Simulation summary

chalcopyrite AgAlS2 in I-42d, at 1.5 GPa
functional: DFT-r2SCAN
unit cell dimension a: 5.697 angstrom
cell parameter along the c axis: 10.25 angstrom
calculated density: 3.971 g cm⁻³
average nearest-neighbor distance: 2.322 angstrom
shortest Al nearest-neighbour distance: 2.247 angstrom
longest Al–X distance (X = first-shell neighbor): 2.247 angstrom
lab value: AgAlS2 (chalcopyrite, I-42d) at ambient pressure: a = 5.707, c = 10.28 Å (298 K), density 3.94 g/cm³

half-Heusler PtMgSb, (110) plane strained biaxially by +1%, remaining dimensions unchanged
functional: DFT-HSE06
frequency of the lowest Γ-point optical mode (negative values denote imaginary frequencies): 129.3 cm^-1

CsHO in Cmc2_1, #36, (001) in-plane biaxial strain of -1.5%
functional: evGW0@r²SCAN
calculated energy gap: 6.67 eV

ZnCdS2 in P3m1, #156, (0001) plane strained biaxially by +2%, remaining dimensions unchanged
functional: DFT (LDA)
calculated energy gap: 1.06 eV

HfTiSi2C4 in P3m1
functional: AM05
conduction-band effective mass: 0.56 m₀

Pb5Se4Te in R-3m, #166, (0001) in-plane biaxial strain of +1%
functional: DFT-r2SCAN
calculated energy gap: 0.66 eV

Ba3Se2Te in P-3m1, #164
functional: DFT-r2SCAN
calculated density: 4.951 g cm⁻³
average nearest-neighbor distance: 3.369 angstrom
unit cell dimension a: 4.791 angstrom
cell parameter along the c axis: 11.77 angstrom
average nearest-neighbor distance at the 6-coordinate Ba site: 3.392 angstrom

Ag2KCs3P2 in Pm, #6
functional: DFT-PBEsol
atomic volume: 32.0 Å^3/atom

Ti3N in R-3c, #167
functional: DFT-r2SCAN
formation energy per atom: -1.08 eV per atom

L12 lanthanum tristannide in Pm-3m, #221
functional: WC+SOC
average v_F: 5.464 10⁵ m/s

Au2PtPdCa4P4 in Imm2, #44
functional: PET-OMat-S (machine-learned potential)
atomic volume: 20.8 Å^3/atom

HgZn2S3 in I2_12_12_1, #24
functional: DFT-r2SCAN
atomic volume: 19.4 Å^3/atom

In2Hf in P4/mmm, #123
functional: DFT-r2SCAN
phonon-limited electrical resistivity ρ_c at 300 K: 24.48 μΩ-cm
λ: 0.390
conduction-electron mean free path at 300 K: 7.210 nm

NaAgHgGeSSe3 in P1, -2% biaxial strain in the (010) plane
functional: PET-OMat-S (machine-learned potential)
frequency of the lowest Γ-point optical mode (negative values denote imaginary frequencies): 25.66 cm^-1

W5Ta in Cmmm, #65
functional: r²SCAN+D3(BJ)
formation energy per atom: -0.07 eV per atom

InCaCl3 in Cmcm, #63, in the unit cell of CaInBr3
functional: TASK
calculated energy gap: 5.09 eV

Cu4MgP2 in P4_2/mnm, #136
functional: r²SCAN+D3(BJ)
atomic volume: 13.2 Å^3/atom

RbCs3As4H4 in P1, #1, at p = 1 GPa
functional: DD-RSH-CAM+SOC
calculated E_g^dir: 1.940 eV

WMo3N4 in P-3m1
functional: N12
DOS within ~0.2 eV of E_F: 0.372 states/eV per atom

Pt2RuIrO8 in Immm, #71
functional: DFT-r2SCAN
formation energy per atom: -0.84 eV per atom

MoW3S2Se6 in P3m1, #156
functional: HISS
calculated energy gap: 0.95 eV

PdSrSb in P-6m2, #187
functional: LAK
atomic volume: 28.3 Å^3/atom

TiCo2Sn in Fm-3m, on the lattice of HfCo2Sn
functional: DFT-PBEsol
total magnetic moment per atom: 0.50 μ_B/atom
lab value: unstrained TiCo2Sn (L2_1 full Heusler, Fm-3m): saturation moment per atom 0.4875 μB

CoMo2B2 in Immm, #71
functional: RPA@r²SCAN
formation energy per atom: -0.45 eV per atom

ZnLaGe in P-6m2, #187
functional: optB88-vdW
atomic volume: 23.8 Å^3/atom

GaInTe2S in Cm, #8
functional: rVV10
highest zone-center phonon frequency of the computed cell: 289.8 cm^-1
mixing energy relative to InGaS3 and InGaTe3 in the Cmc21 structure: 54.29 meV per atom

Sc3InN4 in I4/mmm, +2% uniaxial strain along [001]
functional: r²SCAN0
calculated E_g^dir: 2.814 eV

TiSiC2 in P63mc, -4.5% biaxial strain in the (10-10) plane, other dimensions held
functional: DFT-PBEsol
elastic strain energy: 67.35 meV per atom
mean biaxial stress (tension positive): -22.25 GPa

CdZn2Se3 in Imm2
functional: vdW-DF3-opt2
atomic volume: 24.7 Å^3/atom

SbTaO4 in Pnc2, #30
functional: DFT-r2SCAN
atomic volume: 13.5 Å^3/atom
lab value: SbTaO4 (Pnna): volume 13.37 Å³/atom (diffraction)

Ge2STe3 in Cm, +1.6% biaxial strain in the (001) plane
functional: rVV10
remark: doubtful: it relaxed to a cell whose proportions differ from the given one's by over 8%; without LO-TO splitting
top zone-centre optical mode: 337 cm^-1

MgPt2Si2 in C2/m
functional: DFT-HSE06
frequency of the lowest Γ-point optical mode (negative values denote imaginary frequencies): 102.8 cm^-1